Simulation summary

| Crystal | Symmetry | Method | Result | expt. |
|---|---|---|---|---|
| cubic LiScSi | F-43m | r²SCAN+rVV10 | volumetric mass density 2.17 g/cc; signed distance to the hull of all other phases (positive above) 176 meV per atom; cohesion energy 3.98 eV per atom | - |
| orthorhombic ScHfNi | Fmmm | DFT (PBE) | net spin moment 0.00 μB/atom | - |
| AuPSe | R-3 | r2SCAN meta-GGA | ΔEf -0.12 eV per atom | - |
| monoclinic Cs2NaNiF6 | C2/m | r²SCAN+U | atomic volume 16.6 Å³/atom | - |
| YRu4P12 | Im-3 | r²SCAN+rVV10 | ΔEf -0.73 eV per atom | - |
| Cs2PdP2 | Cmcm | HSE06 hybrid DFT | theoretical bandgap energy 1.54 eV | - |
| Ba2AsP5 | Cm | HSE06 with spin-orbit coupling | theoretical bandgap energy 0.26 eV | - |
| orthorhombic Rb2LiP | Cmcm | HSEsol | atomic volume 30.7 Å³/atom | - |
| orthorhombic Mn4Fe2BeSi2 | Amm2 | DFT (PBE) | ΔEf -0.20 eV per atom | - |
| monoclinic Cu2Co9O11 | C2/m | r²SCAN+U | site magnetic moment (max.) 2.58 Bohr magnetons; saturation magnetisation μ_0M_s 0.00 T; energy of the lowest non-ferromagnetic order relative to the ferromagnetic state -56.2 meV per magnetic atom | - |
| LiBO2 | P21/c | HSE06 hybrid DFT | theoretical minimum direct band gap 7.46 eV | optical gap = 7.56 eV (vacuum-UV transmission cutoff) |
| TiBe2Ga | Fm-3m | r2SCAN meta-GGA | net spin moment 0.00 μB/atom | - |